Calculated properties

## tetragonal ZrTi4N5 (space group I4/m)
optB88-vdW results
atomic volume: 10 Å3/atom

## rhombohedral CdAl (space group R-3m)
PET-MAD-S 1.6 (machine-learned potential) results
atomic volume: 19 Å3/atom

## rhombohedral Sb2Te3 (space group R-3m), pressure: 8 GPa
r²SCAN+D3(BJ) results
atomic volume: 28 Å3/atom
observed: Sb2Te3 (R-3m) at ambient pressure: volume = 31.97 Å³/atom (302 K, diffraction)

## Ga2PSb (space group R3m), -3.6% biaxial strain in the (11-20) plane
GGA-PBE results
atomic volume: 24 Å3/atom

## MnFePtNi (space group Pmm2), +1% biaxial strain in the (010) plane
PET-OMat-S (machine-learned potential) results
atomic volume: 13 Å3/atom

## orthorhombic HfZr2S6 (space group Immm)
GGA-PBEsol results
atomic volume: 20 Å3/atom

## SrZnH2F2 (space group Cmmm)
GGA-PBEsol results
atomic volume: 14 Å3/atom

## ZrVSiN (space group R3m)
WC results
atomic volume: 13 Å3/atom

## monoclinic WMo7N8 (space group P2/m)
SevenNet-0 (machine-learned potential) results
atomic volume: 10 Å3/atom

## quartz-type BPO4, under biaxial strain of +1% in the (0001) plane
GGA-PBEsol results
atomic volume: 10 Å3/atom
observed: unstrained BPO4 (P3121): volume = 9.48 Å³/atom (diffraction)

## monoclinic GaAlAs2 (space group Cm), chemically ordered, P3m1
GFN1-xTB (tight binding) results
atomic volume: 23 Å3/atom

## orthorhombic TaNbO5 (space group Pmm2)
GGA-PBE results
atomic volume: 13 Å3/atom

## monoclinic VWS4 (space group P21/c), pressure: 5 GPa
r²SCAN results
atomic volume: 17 Å3/atom

## tetragonal BaZn2Ga2 (space group P4/nmm)
GGA-PBE results
atomic volume: 23 Å3/atom

## orthorhombic Pt4Ga7Al (space group Amm2)
PET-OMat-S (machine-learned potential) results
atomic volume: 18 Å3/atom

## orthorhombic TaNb3C4 (space group Cmmm), under biaxial strain of +1% in the (001) plane
MACE-MPA-0 (machine-learned potential) results
atomic volume: 12 Å3/atom

## trigonal PbCd5Se6 (space group P3m1), under biaxial strain of +2.4% in the (0001) plane
PET-OMAD-S (machine-learned potential) results
atomic volume: 30 Å3/atom

## CdZnCl2Br2 (space group Cm), +2% biaxial strain in the (100) plane
r²SCAN+D3(BJ) results
atomic volume: 26 Å3/atom

## rhombohedral AgCrSe2 (space group R3m)
GGA-PBE results
atomic volume: 21 Å3/atom
observed: volume = 20.74 Å³/atom (300 K, diffraction)

## cubic Au2NiAg (space group F-43m)
GGA-PBE results
atomic volume: 16 Å3/atom

## trigonal LiInI4 (space group P-3m1)
LDA results
atomic volume: 31 Å3/atom
observed: LiInI4 (P21/c): volume = 40.04 Å³/atom (diffraction)

## tetragonal TiAu2 (space group I4/mmm), under biaxial strain of +0.8% in the (001) plane
GGA-PBEsol results
atomic volume: 17 Å3/atom
observed: unstrained TiAu2 (I4/mmm): volume = 16.74 Å³/atom (diffraction)

## dyscrasite (Ag3Sb) (space group Pmm2)
GGA-PBE results
atomic volume: 20 Å3/atom
observed: volume = 18.93 Å³/atom (diffraction)

## hexagonal Mg2MoN2Br (space group P-6m2)
revPBE results
atomic volume: 15 Å3/atom

## monoclinic Sc2BiFeO6 (space group Cm)
GGA-PBEsol results
atomic volume: 17 Å3/atom

## trigonal PbGe7 (space group P3m1), under uniaxial strain of -1% in the [0001] direction
GGA-PBE results
atomic volume: 26 Å3/atom

## rhombohedral SiGe (space group R3m)
GGA-PBE results
atomic volume: 22 Å3/atom

## cubic YCu (space group Pm-3m), pressure: 1 GPa
GGA-PBEsol results
atomic volume: 20 Å3/atom

## tetragonal Si2CGe (space group P-4m2), under uniaxial strain of +1% in the [110] direction
r²SCAN results
atomic volume: 15 Å3/atom

## In2GaP3 (space group P3m1)
GGA-PBEsol results
atomic volume: 24 Å3/atom

## orthorhombic HoCo2BSi (space group Cmcm)
GGA-PBE results
atomic volume: 13 Å3/atom

## AlN, under biaxial strain of -1.6% in the (0001) plane
PBEsol+D3(BJ) results
atomic volume: 10 Å3/atom
observed: unstrained AlN (P63mc): volume = 10.43 Å³/atom (diffraction)